Simulation summary

AuNi9Sn2 (space group P4/mmm)
functional: PBEsol+DMFT
largest lasting moment of a d shell in the paramagnet: 0.290 μB
largest instantaneous moment of a d shell: 1.020 μB
mass enhancement of the quasiparticles: 1.829

Bi2MgSn (space group I-42d)
functional: TPSS
volume: 38.5 Å³ per atom

CuAgCdSiSe2Te2 (space group C2)
functional: r2SCAN
volume: 26.8 Å³ per atom

Bi2CaHfO6 (space group P-6m2)
functional: r2SCAN
remark: doubtful: two programs disagree under PBEsol
hole mass (harmonic mean over directions): 1.780 m_e

AlFeH6K (space group P312), on the lattice of KOsAlH6
functional: HSEsol
theoretical band gap: 3.30 eV

BaPb6Zn (space group P4/mmm)
functional: HSE06
density of states within about 0.2 eV of the Fermi level: 0.383 states/eV per atom

Ti3Ni5 (space group Cmmm)
functional: MACE-MPA-0 (machine-learned potential)
remark: doubtful: it relaxed to a cell whose proportions differ from the given one's by over 8%
lowest optical phonon at the zone centre (negative if imaginary): 63.49 cm⁻¹

SnGeO4 (space group I-4)
functional: vdW-DF2
shear modulus (Hill average): 8.28 GPa
Young's modulus (Hill average): 21.82 GPa
elastic constant C11: 38.28 GPa
elastic constant C12: 3.80 GPa
elastic constant C13: 17.86 GPa

C22H8S6 (space group P-1), at 1 GPa
functional: GW (G0W0 from PBE)
theoretical smallest direct gap: 1.998 eV

At2CLa2 (space group P-3m1)
functional: OFR2
hole mass (harmonic mean over directions): 1.691 m_e

SeTe2Zr3 (space group R32)
functional: optPBE-vdW
volume: 23.3 Å³ per atom

Ag3CuS2 (space group I4_1/a)
functional: PBEsol+D3(BJ)
remark: doubtful
hole mass (harmonic mean over directions): 0.648 m_e

bismuth diselenide (space group C2/m)
functional: GLLB-SC
hole mass (harmonic mean over directions): 0.276 m_e

AsCu3S3Se (space group Cm)
functional: MACE-MPA-0 (machine-learned potential)
shear modulus (Hill average): 21.48 GPa
Young's modulus (Hill average): 57.55 GPa
Poisson's ratio (Hill average): 0.340
longitudinal speed of sound in a polycrystal: 4.334 km/s
transverse speed of sound in a polycrystal: 2.135 km/s
elastic Debye temperature: 265.6 K

Cd2InSbO6 (space group R3)
functional: optPBE-vdW
hole mass (harmonic mean over directions): 2.512 m_e
shear modulus (Hill average): 59.72 GPa
Young's modulus (Hill average): 156.5 GPa
elastic constant C11: 253.3 GPa
elastic constant C12: 124.8 GPa

GeTiSe3 (space group R-3), at 4.5 GPa
functional: r2SCAN+D3(BJ)
change in volume: -9.014 %

Au2MgSe4Si (space group I-42m)
functional: r2SCAN
volume: 24.7 Å³ per atom

Ca3O7Sn2 (space group I4/mmm)
functional: OFR2
hole mass (harmonic mean over directions): 1.212 m_e

S4Sc3 (space group C2/m), -2.25% biaxial strain in the (010) plane, other dimensions held
functional: PET-OMat-S (machine-learned potential)
energy relative to the unstrained cell: 10.71 meV/atom
mean in-plane stress, positive in tension: -3.974 GPa

Cr6Fe7 (space group R-3m)
functional: LDA
net magnetic moment: 0.17 μB per atom

CdCl6InRb (space group P312)
functional: PET-MAD-S 1.6+D3(BJ) (machine-learned potential)
formation energy: -1.66 eV per atom

C8H7Cl4N2O2 (space group P2_1/m), at 4.5 GPa
functional: HSE06+D3(BJ)
density of states within about 0.4 eV of the Fermi level: 0.026 states/eV per atom

boron nitride (space group F-43m)
functional: PBEsol
volume: 5.9 Å³ per atom
measured: volume 5.91 Å³/atom (diffraction)

FeGaI6 (space group Cm), at 2 GPa
functional: HSE06+D3
volume: 37.8 Å³ per atom

ClFNa (space group I4/mmm), +0.8% biaxial strain in the (110) plane
functional: HSE06
theoretical smallest direct gap: 3.815 eV
energy relative to the unstrained cell: 0.067 meV/atom
mean in-plane stress, positive in tension: 0.301 GPa

ordered In0.5Ga0.5Te0.5S0.5 (space group R3m), Cm order with 100% unlike pairs
functional: rev-vdW-DF2
volume: 28.8 Å³ per atom

Co2Rh (space group Fd-3m)
functional: MACE-MPA-0 (machine-learned potential)
longitudinal speed of sound in a polycrystal: 5.953 km/s
transverse speed of sound in a polycrystal: 3.044 km/s
elastic Debye temperature: 440.7 K

ordered LiAuSe0.5S0.5 (space group C2/m), +1% biaxial strain in the (010) plane
functional: PET-MAD-S 1.6 (machine-learned potential)
volume: 23.8 Å³ per atom

Nb7Ta2 (space group C2/m), at 2 GPa
functional: HSE12s
volume: 17.7 Å³ per atom

CrO8RbSe2 (space group P-3), spins up-up-down
functional: TASK
net magnetic moment: 0.08 μB per atom

SrMgNiPdSi2 (space group P2/m)
functional: r2SCAN
lattice constant a: 7.265 Å
lattice constant b: 4.187 Å
lattice constant c: 7.277 Å
density: 5.000 g/cm³
mean distance to the nearest neighbour: 2.577 Å
β of the conventional cell: 90.21 °

S4Te2V2W (space group P3m1), on the lattice of Ta2WS4Te2
functional: PBEsol+DMFT
largest lasting moment of a d shell in the paramagnet: 0.640 μB
largest instantaneous moment of a d shell: 1.864 μB
mass enhancement of the quasiparticles: 1.561